In experiments on Sn3PO4F3 (R3), the optical gap is 4.31 eV (at room temperature, by diffuse reflectance, on a powder). With DD-r2SCANH, we obtain for Sn3PO4F3 (R3) a calculated E_gap of 6.17 eV. With DFT (r2SCAN), we obtain for tetragonal Zn₂SnCdTe₄ (I4̄) a calculated E_gap of 0.58 eV. With hybrid DFT (HSE06), we obtain for 2H-NiBaO₃ (P6₃/mmc) ((101̄0)-plane biaxial strain: +1.5%, cell clamped out of plane) a calculated E_gap of 3.13 eV. Calculations on trigonal Mo₂Nb₂Se₅Te₃ (P3m1) with optB88-vdW yield a calculated E_gap of 0.00 eV. With hybrid DFT (HSE06), we obtain for orthorhombic Al₃GaP₂As₂ (Pmm2) (pressure: 1.5 GPa) a calculated E_gap of 2.08 eV. Measurements on ZnCN2 (I-42d) at ambient pressure find a band gap of 4.32 eV (indirect gap). With r2SCANh, we obtain for tetragonal ZnCN₂ (I4̄2d) (pressure: 4 GPa) a calculated E_gap of 4.81 eV. With r2SCAN+SOC, we obtain for rhombohedral InZnAsTe (R3m) a calculated E_gap of 0.43 eV. In the lab, unstrained TiO2 (phase not stated) shows a band gap of 3.2 eV (pure). With DFT (PBEsol), we obtain for orthorhombic TiO₂ (Pna2₁) (+2% strain applied along the [010] axis) a calculated E_gap of 3.30 eV.